tetragonal NiCuAl (I4mm), -1% biaxial strain in the (100) plane / PBE / volume: 12 Å³ per atom
rhombohedral SbI₃, +0.5% biaxial strain in the (0001) plane / PBE / calculated smallest direct gap: 2.004 eV [experiment: unstrained SbI3 (R-3): band gap = 2.3 eV]
orthorhombic Ti₂N₂O (Cmc2₁) / AM05 / mean electron effective mass: 0.90 electron masses
cubic TiFe (Pm-3m), +1.2% biaxial strain in the (001) plane / PBE / volume: 13 Å³ per atom [experiment: unstrained TiFe (Pm-3m): volume = 13.18 Å³/atom (diffraction)]
potarite (PdHg) (P4/mmm) / PET-OMat-S (machine-learned potential) / formation energy: -0.2 eV per atom [experiment: formation enthalpy = -11.3 kcal/mol]
A-La₂O₃, -2% biaxial strain in the (0001) plane / PBEsol / lattice constant a: 3.827 Å / lattice constant c: 6.191 Å / density: 6.892 g/cm³ / mean distance to the nearest neighbour: 2.388 Å / shortest distance from O to its first shell of neighbours: 2.315 Å / longest distance from O to its first shell of neighbours: 2.683 Å [experiment: unstrained La2O3 (D5_2 type, P-3m1): a = 3.94, c = 6.14 Å; unstrained La2O3 (hexagonal, P-3m1): density = 6.51 g/cm³ (X-ray)]
PbSi2C2Sn (P3m1) / rSCAN / density of states within about 0.2 eV of the Fermi level: 0.252 states/eV per atom
tetragonal VO₂ (P4₂/mnm), on the lattice of SnO2 / PBEsol (remark: without LO-TO splitting) / highest zone-center phonon frequency: 436 cm⁻¹ [experiment: unstrained VO2 (low-temperature phase, P21/c): highest zone-centre phonon = 710 cm⁻¹ (infrared-active, E perpendicular to a_m, infrared spectroscopy)]